First-principles data

## SnGeSi2O8 in P1
DFT (PBE) results
volume: 16.4 Å³/atom

## monoclinic HgAlInTe4 in C2
PBEsol+D3 results
volume: 31.9 Å³/atom

## tetragonal Hg2SeS in P-4m2
PET-OMAD-S (machine-learned potential) results
volume: 27.0 Å³/atom

## alpha-lead fluoride
PET-MAD-S 1.6 (machine-learned potential) results
volume: 16.1 Å³/atom
experiment: volume = 16.01 Å³/atom (diffraction)

## monoclinic Hf4TeS3O20 in Pm
DFT (PBE) results
volume: 16.5 Å³/atom

## InSn in P4/mmm
DFT (PBE) results
volume: 27.8 Å³/atom

## cubic cuprous oxide in Pn-3m
vdW-DF2 results
volume: 14.5 Å³/atom
experiment: volume = 12.96 Å³/atom (diffraction)

## tetragonal zirconium titanate in I4_1/a
DFT (PBEsol) results
volume: 10.6 Å³/atom